Simulation summary

ordered W$_{0.75}$Mo$_{0.25}$S$_{2}$ in P-6m2, neutral H in an interstitial position (H$_\text{i}$), supercell size: 48 atoms, reference: pure elements
functional: PBE+D3(BJ)
formation energy: 1.7 eV

fct PtFe, neutral Pt-site vacancy (V$_\text{Pt}$), 32-site supercell, μ_Pt at the Pt-rich limit
functional: DFT-PBEsol
remark: not the ground state
formation energy: 2.5 eV

ordered PbS$_{0.5}$Se$_{0.5}$ in R-3m, neutral Se on the Pb site (Se$_\text{Pb}$), supercell size: 28 atoms, reference: pure elements
functional: DFT (LDA)
remark: doubtful: it includes the strain energy of another functional's geometry
formation energy: 2.2 eV

LiAg$_{4}$Cl$_{5}$ in P-1
functional: PBE+D4
V/N: 20 Å³ per atom

ZrSnSe$_{3}$S, two-dimensional crystal
functional: DFT (LDA)
avg. NN distance r$_{NN}$: 2.588 Å
z$_{max}$ − z$_{min}$ of the atomic positions: 3.251 Å
lattice parameter a: 3.653 Å
length of lattice vector b: 6.578 Å
mean interatomic distance between selenium and its 3 nearest neighbouring atoms: 2.694 Å
mean interatomic distance between sulfur and its 3 nearest neighbouring atoms: 2.558 Å

LaLuY$_{2}$O$_{6}$ in P3m1
functional: RPBE
remark: doubtful: it includes the strain energy of another functional's geometry
mixing enthalpy with respect to P3m1 LaYO$_{3}$ and P3m1 LuYO$_{3}$: 23.99 meV/atom

ordered W$_{0.5}$Mo$_{0.5}$SSe in P3m1
functional: r2SCAN+D3(BJ)
lattice parameter a: 3.234 Å
cell parameter along the c axis: 25.38 Å

ordered In$_{0.875}$Ga$_{0.125}$Te$_{0.125}$Se$_{0.875}$ in P3m1, Sb dopant on a Se site (Sb$_\text{Se}$) (site 4 of 7), substitution level 1/28
functional: PBE+D3(BJ)
lattice parameter a: 4.061 Å
cell parameter along the c axis: 33.03 Å
mean dopant–neighbour distance over the 3 closest atoms: 2.783 Å
volume change per atom: 0.352 %

SiH in P-3m1, two-dimensional crystal, 3 monolayers
functional: rev-vdW-DF2
VBM depth below vacuum: 5.3 eV

CoNiPd$_{2}$ in P2/m
functional: EAM (force field)
mixing enthalpy with respect to R-3m CoPd and R-3m NiPd: 0.541 meV/atom

In2SeS in R3m, sheet, 3 layers
functional: PBE+D3(BJ)
remark: doubtful
EA: 5.0 eV

GeSi5N8 in Pm, neutral Ge-on-N antisite (site 6 of 8), 28-atom cell, from the pure elements
functional: DFT-PBE
formation energy: 7.6 eV

LiP$_{5}$ in Pna2$_{1}$, (100) slab, 10.5 Å slab
functional: DFT-PBEsol
EA: 3.9 eV

ZrAs2 in Pnma, Bi substituting for As (7-fold site), 1 in 16
functional: PET-OMAD-S (machine-learned potential)
ΔE$_{sub}$: 1.2 eV

ordered GeS$_{0.5}$Se$_{0.5}$ in Pm, two-dimensional crystal, 1-layer-thick film
functional: rev-vdW-DF2
VBM depth below vacuum: 4.8 eV
expt.: GeS0.5Se0.5 (alloy, Pnma): ionisation energy = 5.6 eV (XPS)

Al$_{5}$InP$_{4}$As$_{2}$ in Cm
functional: GFN1-xTB (tight binding)
V/N: 22 Å³ per atom

ordered Hg$_{0.5}$Zn$_{0.5}$Se$_{0.5}$Te$_{0.5}$ in P3m1, (11-20) slab, 8.6 Å slab
functional: DFT-PBEsol
surface energy per unit area: 0.2 J/m2

B2 cerium monotelluride, (110) slab, 10.6 Å slab
functional: DFT (LDA)
avg. NN distance r$_{NN}$: 3.199 Å
slab thickness between the outermost nuclei: 8.167 Å
minimum interatomic distance: 3.142 Å

Hf$_{4}$AgCu in C2/m, (100) slab, 5.7 Å slab
functional: DFT (LDA)
remark: doubtful: it includes the strain energy of another functional's geometry
surface energy per unit area: 3.2 J/m2

In$_{2}$NSb in R3m, (11-20) slab, 5.8 Å slab
functional: DFT-PBE
E$_{vac}$ − E$_{F}$: 4.4 eV

Ca$_{3}$H$_{2}$I$_{4}$ in I4/mmm, (100) slab, 17.9 Å slab
functional: DFT (r2SCAN)
VBM depth below vacuum: 6.5 eV

Hf2CO in R-3m, neutral C vacancy, 28-atom cell
functional: DFT-PBEsol
D(E) averaged from about 0.4 eV below to about 0.4 eV above E$_{F}$: 0.355 states/eV per atom

MgZn$_{5}$Te$_{6}$ in P1
functional: DFT-PBEsol
lattice parameter a: 4.319 Å
length of lattice vector b: 7.111 Å
cell parameter along the c axis: 11.47 Å

In$_{2}$CS in R3m, (11-20) slab, 3.8 Å slab
functional: DFT-PBEsol
VBM depth below vacuum: 5.2 eV